First-principles data

| Compound | Space group | Case | expt. | Method | Remark | Result |
|---|---|---|---|---|---|---|
| InAlS$_{3}$ | No. 161 | substitutional titanium impurity at the indium site, 1 in 6 | - | HSE06 | - | theoretical width of the largest electronic gap close to E$_{F}$ 1.584 eV; theoretical energy gap between occupied and unoccupied states 0.000 eV; total spin moment per cell 1 μB; maximum atom-resolved spin moment 0.749 μB |
| AlGaTe$_{2}$ | - | two-dimensional (2D) nanosheet | - | HSE06@PBE | - | theoretical width of the largest electronic gap close to E$_{F}$ 1.907 eV; theoretical energy gap between occupied and unoccupied states 1.907 eV |
| WMo$_{3}$S$_{8}$ | No. 44 | neutral sulfur interstitial, 24-atom cell | - | GFN1-xTB (tight binding) | - | theoretical width of the largest electronic gap close to E$_{F}$ 0.758 eV; theoretical energy gap between occupied and unoccupied states 0.758 eV |
| Mo$_{3}$Se$_{2}$S$_{4}$ | - | neutral sulfur-on-selenium antisite in a sheet, 36-atom cell | - | HSE06 | - | theoretical width of the largest electronic gap close to E$_{F}$ 2.132 eV; theoretical energy gap between occupied and unoccupied states 2.132 eV |
| alpha-Al2O3 | R-3c | P substituting for O, 1 in 24 | undoped Al2O3 (α (sapphire), R-3c): band gap 8.8 eV | r²SCAN | - | theoretical width of the largest electronic gap close to E$_{F}$ 2.749 eV; theoretical energy gap between occupied and unoccupied states 1.462 eV |
| Al3PAs2 | I-4m2 | neutral Al interstitial, 30-atom cell | - | r²SCAN | - | theoretical width of the largest electronic gap close to E$_{F}$ 1.533 eV; theoretical energy gap between occupied and unoccupied states 0.000 eV |
| NaCdP | No. 186 | neutral vacant sodium site, 24-atom cell | - | r²SCAN | - | theoretical width of the largest electronic gap close to E$_{F}$ 0.599 eV; theoretical energy gap between occupied and unoccupied states 0.000 eV |
| MgZn5O6 | R3 | - | - | PBEsol+D3 | - | theoretical width of the largest electronic gap close to E$_{F}$ 1.101 eV; theoretical energy gap between occupied and unoccupied states 1.101 eV |
| Al$_{4}$P$_{2}$AsSb | No. 160 | - | - | PBE | - | theoretical width of the largest electronic gap close to E$_{F}$ 0.344 eV; theoretical energy gap between occupied and unoccupied states 0.344 eV |
| lithium tantalate (LiTaO$_{3}$) | No. 63 | substitutional fluorine impurity at the oxygen site (next to 2 Li and 1 Ta), 16.7% F | undoped LiTaO3 (R3c): band gap 4.5 eV (UV absorption edge) | PBEsol | - | theoretical width of the largest electronic gap close to E$_{F}$ 3.664 eV; theoretical energy gap between occupied and unoccupied states 0.000 eV |
| CaC2-type barium peroxide | - | substitutional calcium impurity at the barium site, 1 in 8 | - | PBE0 | - | theoretical width of the largest electronic gap close to E$_{F}$ 5.041 eV; theoretical energy gap between occupied and unoccupied states 5.041 eV |
| Al$_{5}$P$_{3}$Sb$_{2}$ | No. 119 | neutral vacant antimony site, 30-atom cell | - | PBEsol | doubtful: the moment doesn't fit the electron count, so bands are partly filled on this k-mesh | theoretical width of the largest electronic gap close to E$_{F}$ 0.437 eV; theoretical energy gap between occupied and unoccupied states 0.000 eV |
| ScAl$_{2}$N$_{3}$ | No. 186 | substitutional carbon impurity at the nitrogen site (next to 3 Al and 1 Sc), 4.17% C | - | PBE0 | doubtful | theoretical width of the largest electronic gap close to E$_{F}$ 2.558 eV |
| tetragonal zirconia | - | substitutional hafnium impurity at the zirconium site, 1 in 8 | undoped ZrO2 (tetragonal, P42/nmc): band gap 5.8 eV | PBE | - | theoretical width of the largest electronic gap close to E$_{F}$ 4.066 eV; theoretical energy gap between occupied and unoccupied states 4.066 eV |
| Ga4AlPAs4 | Cm | Sb substituting for As (site 3 of 4), 1 in 12 | - | PBE | - | theoretical width of the largest electronic gap close to E$_{F}$ 0.319 eV; theoretical energy gap between occupied and unoccupied states 0.319 eV |
| ScAl$_{3}$O$_{6}$ | No. 146 | substitutional lutetium impurity at the scandium site, 1 in 4 | - | WC | - | theoretical width of the largest electronic gap close to E$_{F}$ 4.950 eV; theoretical energy gap between occupied and unoccupied states 4.950 eV |